BaRh2AsP [I4mm], (100) surface, 4.0 Å film
functional: PW91
vacuum work function: 4.21 eV

WPI [P63mc], sheet, 2 layers
functional: PBE+D3(BJ)
average distance from each atom to its closest neighbor: 2.560 Å
vertical distance between the top and bottom atoms: 9.760 Å
avg. interlayer spacing: 6.245 Å

Si2GeC [P-4m2]
functional: r2SCAN
volume per atom: 15.2 A^3/atom

FeTeS(010) surface [Pmn2_1], slab thickness = 4.9 Å
functional: PBE
remark: doubtful
surface energy per unit area: 0.81 J/m²

alpha-quartz SiO2 [P3121]
functional: HSE03
computed minimum direct band gap: 7.427 eV
experimental value: SiO2 (P42/mnm): optical gap 8.75 eV (single crystal, 290 K, optical absorption threshold)

MnGa2S4, two-dimensional crystal
functional: LDA
DOS within ~0.4 eV of E_F: 0.301 states/eV per atom
spin polarisation of the electronic states near the Fermi level: 18.11 %
largest atomic spin magnetic moment: 4.347 Bohr magnetons

TiWO5(100) surface [Pmn2_1], slab thickness = 9.5 Å
functional: MACE-MPA-0 (machine-learned potential)
surface energy per unit area: 0.61 J/m²

Y4As2S3 [P-6m2], Hf-for-Y substitution (10-fold site), 1/12 substitution
functional: r2SCAN
remark: doubtful: it includes the strain energy of another functional's geometry
substitutional energy: 1.84 eV